Simulation summary

Formula	Symmetry	System	measured	Functional	Remark	Result
B2 CuPd	-	at 8 GPa	-	DFT (PBEsol)	-	density of states within about 0.2 eV of the Fermi energy 0.965 states/eV per atom; average Fermi velocity 3.168 10⁵ m/s
MnZr₂Ta	Immm	-	-	hybrid DFT (HSE06)	-	bulk elastic modulus 141 GPa
PdRb₂OSe	Imm2	-	-	DFT (r2SCAN)	-	average volume per atom 24 Å^3/atom
LaRhNiGa2	I-4m2	on the lattice of SrRhNiGa2	-	DFT (r2SCAN)	-	out-of-plane (c-axis) ρλ product 8.585 10⁻¹⁶ Ω m²
InCdPSe	R3m	-	-	PET-OMAD-S (machine-learned potential)	without LO-TO splitting	highest Γ-point phonon frequency 301 cm-1
GaPt₂Hf	P6₃/mmc	-	-	DFT (PBEsol)	-	C33 343.4 GPa; C44 60.35 GPa; ν_H 0.341; v_L (polycrystal) 4.353 km/s; isotropic aggregate V_S 2.140 km/s; Θ_D (elastic) 279.5 K
Ba2Cd2P2O	I4/mmm	-	-	DFT (PBEsol)	without LO-TO splitting	highest Γ-point phonon frequency 366 cm-1
SnCa₃Sr₃S₈	R-3m	+3% uniaxial strain along [11-20]	-	DFT (PBEsol)	doubtful	ε(0) 11
ZrSnO4	Cmmm	-	-	hybrid DFT (HSE06)	-	lattice parameter a 6.784 Å; unit cell dimension b 6.850 Å; cell parameter along the c axis 3.208 Å; density 6.102 g/cm3; mean nearest-neighbour distance 2.070 Å; shortest Zr–neighbor distance in the first coordination shell 2.084 Å
NiZrHfSi₃	Amm2	-	-	SCAN	-	density of states within about 0.2 eV of the Fermi energy 0.592 states/eV per atom
CoPt3	Pm-3m	-	saturation moment per atom = 0.7 μB	DFT (r2SCAN)	-	net magnetic moment μ 0.8 μB per atom
LaYPd2	Fm-3m	-	-	DFT (PBEsol)	-	C44 19.33 GPa; orientationally averaged unscreened plasma frequency 5.426 eV; ⟨ρλ⟩ (orientational average) 10.06 10⁻¹⁶ Ω m²; ν_H 0.382; v_L (polycrystal) 3.780 km/s; isotropic aggregate V_S 1.652 km/s